DFT results

We ran PET-MAD-S 1.6 (machine-learned potential) on K₂PtBr₄ [P4/mmm] (ε_biax = +1% in the (001) plane) and found that its mean atomic volume is 34.1 A^3/atom.
When Li (Im-3m) is measured, the volume is 21.05 Å³/atom (20 K, diffraction). We ran PBEsol on bcc Li (relaxed from bcc) and found that its mean atomic volume is 20.3 A^3/atom.
In the lab, unstrained KF (Fm-3m) shows a volume of 19.11 Å³/atom (diffraction). When rock-salt KF (ε_biax = +1% in the (001) plane) is calculated with PBEsol, the mean atomic volume is 19.0 A^3/atom.
We ran optB88-vdW on Ti₂ZrC₃ [P-3m1] and found that its mean atomic volume is 11.2 A^3/atom.
When V3Sb (Pm-3n) is measured, the volume is 15.07 Å³/atom (diffraction). When A15 V₃Sb is calculated with PBE, the mean atomic volume is 15.0 A^3/atom.
When OsO2 (P42/mnm) is measured, the volume is 10.75 Å³/atom (diffraction). When rutile OsO₂ is calculated with r2SCAN, the mean atomic volume is 10.6 A^3/atom.
In experiments on CuAlS2 (I-42d), the volume is 18.57 Å³/atom (diffraction). We ran PBEsol on chalcopyrite CuAlS₂ and found that its mean atomic volume is 18.1 A^3/atom.
Measurements on unstrained SiO2 (P3121) find a volume of 12.56 Å³/atom (diffraction). When alpha-quartz SiO₂ [P3₁21] (ε_biax = -1% in the (0001) plane) is calculated with PET-OMat-S (machine-learned potential), the mean atomic volume is 13.1 A^3/atom.
In experiments on unstrained YB2 (P6/mmm), the volume is 11.98 Å³/atom (diffraction). We ran r2SCAN on AlB2-type YB₂ (ε_biax = -2.4% in the (0001) plane) and found that its mean atomic volume is 11.7 A^3/atom.
When MgZnO₂ [R-3m] (ε_biax = +4.5% in the (0001) plane) is calculated with PBE+D3(BJ), the mean atomic volume is 10.2 A^3/atom.
Measurements on SrMg2Sb2 (P-3m1) find a volume of 29.96 Å³/atom (diffraction). When SrMg₂Sb₂ [P-3m1] is calculated with PET-OMat-S (machine-learned potential), the mean atomic volume is 30.8 A^3/atom.
We ran PET-OMAD-S (machine-learned potential) on HgZnSe₂ [R3m] and found that its mean atomic volume is 25.4 A^3/atom.
Measurements on Pt (Fm-3m) find a volume of 15.09 Å³/atom (diffraction). When face-centered cubic Pt is calculated with rev-vdW-DF2, the mean atomic volume is 15.4 A^3/atom.
As measured, ZnS (P63mc) has a volume of 19.81 Å³/atom (diffraction). We ran PW91 on rock-salt ZnS and found that its mean atomic volume is 16.8 A^3/atom.
When Ga₂InN₃ [I-4m2] is calculated with LDA, the mean atomic volume is 12.3 A^3/atom.
When GaBPSb [P3m1] (ε_biax = +1% in the (0001) plane) is calculated with PBEsol, the mean atomic volume is 19.3 A^3/atom.
When TiN (Fm-3m) at ambient pressure is measured, the volume is 9.49 Å³/atom (diffraction). We ran GFN1-xTB (tight binding) on δ-TiN (at 3 GPa) and found that its mean atomic volume is 9.0 A^3/atom.
We ran LDA on K₃Li₅S₄ [P-43m] and found that its mean atomic volume is 21.5 A^3/atom.
As measured, VB2 (P6/mmm) has a volume of 7.93 Å³/atom (295 K, diffraction). When hexagonal VB₂ is calculated with PBEsol, the mean atomic volume is 7.7 A^3/atom.
When Heusler ZrCu2Al [Fm-3m] is calculated with r2SCAN, the mean atomic volume is 15.0 A^3/atom.
We ran optB88-vdW on RbBiS₂ [R-3m] and found that its mean atomic volume is 29.6 A^3/atom.
As measured, InTe (Fm-3m) at ambient pressure has a volume of 29.22 Å³/atom (diffraction). We ran PET-OMAD-S (machine-learned potential) on InTe [Fm-3m] (at 6 GPa) and found that its mean atomic volume is 26.2 A^3/atom.
When CaSi₂Ge₂ [P-3m1] is calculated with PBE+D3(BJ), the mean atomic volume is 20.6 A^3/atom.
Measurements on Na2Se (Fm-3m) find a volume of 26.31 Å³/atom (diffraction). When antifluorite Na₂Se is calculated with MACE-MPA-0 (machine-learned potential), the mean atomic volume is 26.7 A^3/atom.
As measured, Na2S (Fm-3m) has a volume of 23.39 Å³/atom (diffraction). We ran r²SCAN+rVV10 on antifluorite Na₂S and found that its mean atomic volume is 22.8 A^3/atom.
In experiments on K4BeP2 (R-3m), the volume is 32.36 Å³/atom (diffraction). When K₄BeP₂ [R-3m] is calculated with PBEsol, the mean atomic volume is 31.3 A^3/atom.
We ran PET-OMAD-S (machine-learned potential) on BeHgS₂ [P-4m2] and found that its mean atomic volume is 19.0 A^3/atom.
Experimentally, Mg (P63/mmc) has a volume of 23.79 Å³/atom (diffraction). We ran LAK on hcp Mg [P63/mmc] and found that its mean atomic volume is 22.3 A^3/atom.
When LiPtAl2 (Fm-3m) is measured, the volume is 13.44 Å³/atom (diffraction). When LiPtAl₂ [Fm-3m] is calculated with PET-OMAD-S (machine-learned potential), the mean atomic volume is 13.8 A^3/atom.
Measurements on Cs2SnCl6 (Fm-3m) find a volume of 30.78 Å³/atom (diffraction). We ran PBEsol+D3(BJ) on vacancy-ordered double perovskite Cs₂SnCl₆ [Fm-3m] and found that its mean atomic volume is 28.2 A^3/atom.
We ran LDA on ZrHfN₂ [P-6m2] and found that its mean atomic volume is 11.3 A^3/atom.
In the lab, Zn (P63/mmc) shows a volume of 15.21 Å³/atom (diffraction). We ran PBE on hexagonal close-packed Zn and found that its mean atomic volume is 15.1 A^3/atom.